Within rev-vdW-DF2, RbMnSb (space group P4/nmm) is found to have an atomic volume of 30 Å3/atom. Measurements on it find a volume of 31.60 Å³/atom (diffraction).
Rb2HCl (space group P4/mmm) was studied in DFT (LDA), where its Debye temperature from elastic constants equals 188.3 K.
Cd3SnSe3Te (space group #38) was studied in N12, where its atomic volume equals 25 Å3/atom.
Co2AuCuSn4 (space group P-3m1) was studied in PET-OMat-S (machine-learned potential), where its G_VRH equals 36.85 GPa, its aggregate Young's modulus Y (VRH) equals 98.02 GPa, its stiffness matrix element C11 equals 135.2 GPa, its stiffness matrix element C12 equals 83.80 GPa, its stiffness matrix element C13 equals 64.63 GPa and its stiffness matrix element C33 equals 168.2 GPa.
MgSnS2 (space group P4/nmm) was studied in DFT-r2SCAN, where its density ρ equals 3.865 g cm⁻³, its average nearest-neighbor distance equals 2.552 Å, its length of lattice vector a equals 3.886 Å, its unit-cell edge length c equals 23.56 Å and its avg. NN distance at the S site (6 neighbors) equals 2.782 Å.
Within DFT-PBEsol, AcCd2BiO6 (space group #146) (-1.2% biaxial strain in the (0001) plane) is found to have a theoretical minimum direct band gap of 0.857 eV.
Within DFT-r2SCAN, ordered In0.8Al0.2P0.4As0.6 (space group #160) is found to have a directional harmonic mean hole mass ⟨1/mh*⟩⁻¹ of 0.130 m_e.
NaPbCoH6 (space group F-43m) was studied in AM05, where its E_f equals 0.0 eV/atom.
Ta12RhAuSb2 (space group Pmm2) (+0.8% biaxial strain in the (001) plane) was studied in SevenNet-l3i5 (machine-learned potential), where its strain energy per atom equals 2.295 meV atom⁻¹ and its average in-plane normal stress (+ tensile, − compressive) equals 2.525 GPa.
Within WC, Y3RhAgPdGa3 (space group P-6) (+1.5% uniaxial strain along [11-20], other dimensions held) is found to have an electronic density of states near the Fermi level (within about 0.2 eV) of 0.807 states/eV per atom.
FePt3 (space group #123) was studied in PBEsol+SOC, where its total magnetic moment per atom equals 0.0 μ_B/atom. Experiment gives FePt3 (disordered fcc, Fm-3m) a saturation moment per atom of 1 μB (disordered by cold working, low temperature).
CrPt4Ni3 (space group #139) (-3.6% uniaxial strain along [001], other dimensions held) was studied in PET-OMat-S (machine-learned potential), where its strain energy per atom equals 15.86 meV atom⁻¹ and its axial stress under uniaxial loading (tensile positive) equals -10.52 GPa.
C8H7SbO2 (space group #4) was studied in DFT (LDA), where its electron effective mass equals 2.02 m_e.
HfTiNbGa (space group P4mm) was studied in DFT (LDA), where its electronic density of states near the Fermi level (within about 0.2 eV) equals 0.974 states/eV per atom and its average electron speed at the Fermi level equals 3.402 10⁵ m/s.
Within PET-MAD-S 1.6 (machine-learned potential), BeHgGe2P4 (space group Ama2) is found to have an atomic volume of 20 Å3/atom.
Within DFT-PBEsol, Ba2IrAl (space group #160) is found to have a length of lattice vector a of 4.343 Å, a unit-cell edge length c of 25.83 Å, a density ρ of 5.831 g cm⁻³ and an average nearest-neighbor distance of 2.917 Å.